boron nitride (BN) in P-6m2, -2.4% biaxial strain in the (0001) plane, other dimensions held | r²SCAN+rVV10 (remark: without LO-TO splitting) | highest phonon wavenumber at q = 0 (without LO–TO splitting) 1505 cm-1 [measured: unstrained BN (hexagonal, P63/mmc): highest zone-centre phonon 1370 cm⁻¹ (Lorentz oscillator parameters from literature infrared data)]
zinc-blende AlP in F-43m, +1.6% biaxial strain in the (001) plane, other dimensions held | GW (G₀W₀@PBE) | computed band gap E_g 2.29 eV [measured: unstrained AlP (F-43m): band gap 2.5 eV]
Mn3Co6Ga2Si in I4/mmm | MACE-MPA-0 (machine-learned potential) | average volume per atom 11.6 Å3/atom
CoNi2Si6 in P-3m1, -1.2% uniaxial strain along [0001] | DFT (PBEsol) | computed band gap E_g 0.00 eV
SrNaIn2 in Fm-3m, -2.4% uniaxial strain along [110], other dimensions held | PET-OMat-S (machine-learned potential) | elastic strain energy 2.481 meV atom⁻¹ | σ (uniaxial, tension positive) -1.126 GPa
ZrSiC2 in R3m | PET-OMAD-S+D3(BJ) (machine-learned potential) (remark: without LO-TO splitting) | highest phonon wavenumber at q = 0 (without LO–TO splitting) 776 cm-1
HgO4PdSr2 in P4/mmm | DFT (PBEsol) | average volume per atom 17.7 Å3/atom
Zr3HfO8 in P4/mmm, at 4.5 GPa | B3LYP+D3(BJ) | computed band gap E_g 5.51 eV